DFT-HSE06 predicts that ScGeTe₃ [P3̄1m] has a theoretical smallest valence-to-conduction band separation at the same k-point of 1.46 eV and a theoretical band gap including spin-orbit coupling of 0.74 eV. DFT-HSE06 predicts that AsTeSe [C2/m] has a theoretical smallest valence-to-conduction band separation at the same k-point of 1.01 eV and a theoretical band gap including spin-orbit coupling of 0.72 eV. DFT-HSE06 gives K2GeAs2 [Ibam] a theoretical smallest valence-to-conduction band separation at the same k-point of 1.69 eV and a theoretical band gap including spin-orbit coupling of 1.58 eV. HSEsol gives Cd₃HgO₄ [Pmn2₁] a theoretical smallest valence-to-conduction band separation at the same k-point of 0.47 eV, a ρ of 7.77 g cm⁻³ and a signed distance to the hull of all other phases (positive above) of 90 meV per atom. DFT-HSE06 predicts that Ba₂GeO₄ [Pna2₁] has a theoretical smallest valence-to-conduction band separation at the same k-point of 5.83 eV and a theoretical band gap including spin-orbit coupling of 5.83 eV. DFT-HSE06 gives Tb₃WO₉B [P6₃] (remark: 4f levels left out) a theoretical smallest valence-to-conduction band separation at the same k-point of 4.94 eV and a theoretical band gap including spin-orbit coupling of 4.83 eV. DFT-HSE06 gives AlTeI [Pnma] a theoretical smallest valence-to-conduction band separation at the same k-point of 3.02 eV and a theoretical band gap including spin-orbit coupling of 2.75 eV. DFT-HSE06 predicts that AlLaBaO₄ [P2₁2₁2₁] has a theoretical smallest valence-to-conduction band separation at the same k-point of 6.07 eV. HSE06+D3 gives InCdAsS [R3m] a theoretical smallest valence-to-conduction band separation at the same k-point of 1.00 eV, a theoretical band gap including spin-orbit coupling of 0.88 eV, a ρ of 5.34 g cm⁻³ and a signed distance to the hull of all other phases (positive above) of 22 meV per atom. DFT-HSE06 gives NbTiRbO₅ [Pnma] a theoretical smallest valence-to-conduction band separation at the same k-point of 4.61 eV and a theoretical band gap including spin-orbit coupling of 4.42 eV. DFT-HSE06 predicts that TiNa₄O₄ [P1̄] has a theoretical smallest valence-to-conduction band separation at the same k-point of 4.98 eV, a ρ of 2.68 g cm⁻³ and a signed distance to the hull of all other phases (positive above) of -63 meV per atom. DFT-HSE06 predicts that α-NiS [P6₃/mmc] has a theoretical smallest valence-to-conduction band separation at the same k-point of 2.56 eV. DFT-HSE06 gives Ga₄Ba₅Se₁₀ [Fmm2] a theoretical smallest valence-to-conduction band separation at the same k-point of 2.85 eV and a theoretical band gap including spin-orbit coupling of 2.81 eV. DFT-HSE06 gives Gd₄CaO₇ [P1̄] a theoretical smallest valence-to-conduction band separation at the same k-point of 5.33 eV and a theoretical band gap including spin-orbit coupling of 5.28 eV. DFT-HSE06 predicts that CdHgSeS [R3m] has a theoretical smallest valence-to-conduction band separation at the same k-point of 0.69 eV. DFT-HSE06 gives scheelite-type MoCaO₄ [I4₁/a] a theoretical smallest valence-to-conduction band separation at the same k-point of 4.87 eV and a theoretical band gap including spin-orbit coupling of 4.87 eV. In experiments on MoCaO4 (I41/a), the band gap is 3.79 eV (tetragonal scheelite, powder, UV-vis diffuse reflectance) and the band gap is 3.87 eV (powder, optical band gap).